[EAM (force field)] CuAl (Pmmn, No. 59) (remark: doubtful: it relaxed to a cell whose proportions differ from the given one's by over 8%): average volume per atom = 15 Å³/atom [experiment: CuAl (C2/m): volume 14.03 Å³/atom (diffraction)]
[PBEsol] PtTe, free-standing 2D crystal: electron work function = 4.6 eV
[r2SCAN] CdCs3Br5 (I4/mcm, No. 140), on the lattice of Cs3ZnBr5: average electron effective mass = 0.49 m₀
[PBE] NbV3C4 (P4/mmm, No. 123): enthalpy of formation = -0.5 eV atom⁻¹
[WC] TiVO4 (Pmn21): largest atomic spin magnetic moment = 0.935 Bohr magnetons
[CHGNet 0.3.0 (machine-learned potential)] β-Cu2P2O7, +1% biaxial strain in the (100) plane (remark: not the ground state): average volume per atom = 12 Å³/atom [experiment: unstrained Cu2P2O7 (C2/m): volume 10.91 Å³/atom (diffraction)]
[r2SCAN] Al2AsSb (R3m): average electron effective mass = 0.12 m₀
[r2SCAN] MnPbSiO4 (Pnma, No. 62): largest atomic spin magnetic moment = 4.560 Bohr magnetons
[r2SCAN+rVV10] PbTiSr2O6 (P4/mmm, No. 123): calculated minimum direct band gap = 2.172 eV
[PBE] alpha-SnO (P4/nmm): density of states within about 0.2 eV of the Fermi energy = 0.038 states/eV per atom
[PBE] MoTiPdSe6, free-standing 2D crystal, +2.4% biaxial strain in its plane (remark: doubtful): electron work function = 5.4 eV
[PW91] Al2CuAg (Pmm2, No. 25), +4.5% uniaxial strain along [001]: calculated band gap = 0.0 eV
[PBEsol] In2Sc2YN5 (Imm2, No. 44), -2% biaxial strain in the (001) plane: hole effective mass (harmonic mean over directions) = 0.364 m₀
[PBE] AlMn2B2 MAB phase (Cmmm, No. 65): density of states within about 0.2 eV of the Fermi energy = 0.501 states/eV per atom, spin polarization around the Fermi energy = 31.46 %, largest atomic spin magnetic moment = 0.392 Bohr magnetons [experiment: ordered moment 0.71 μB (for Mn, at 1.6 K, by neutron diffraction)]
[PBE+D3(BJ)] GaS (R-3m, No. 166), +1.2% biaxial strain in the (0001) plane: average volume per atom = 22 Å³/atom [experiment: unstrained GaS (P63/mmc): volume 21.57 Å³/atom (diffraction)]
[revPBE+D3(BJ)] ordered GaP0.75As0.25 (Cm, No. 8), -3% uniaxial strain along [010]: hole effective mass (harmonic mean over directions) = 0.186 m₀